[SevenNet-0 (machine-learned potential)] Sr3OS2 (P-3m1): cell volume per atom = 24.2 Å3/atom
[DFT (PBEsol)] LiScAgAl (F-43m): cell volume per atom = 16.5 Å3/atom
[PET-MAD-S 1.6 (machine-learned potential)] Zr3TiIn2C2 (P3m1): cell volume per atom = 17.6 Å3/atom
[MS1] ScRhGa5 (P4/mmm): cell volume per atom = 16.8 Å3/atom
[r²SCAN+SOC] ordered Sr0.5Ca1.5Pt2Ga (C2): cell volume per atom = 21.7 Å3/atom
[OFR2] beta-Sn (I41/amd), -0.8% biaxial strain in the (100) plane: cell volume per atom = 26.7 Å3/atom [lab value: unstrained Sn (I41/amd): volume 27.05 Å³/atom (diffraction)]
[DFT (r2SCAN)] CuTaO3 (R-3c): cell volume per atom = 11.0 Å3/atom
[DFT (r2SCAN)] ordered K0.5Na0.5ZnP (P4mm): cell volume per atom = 21.1 Å3/atom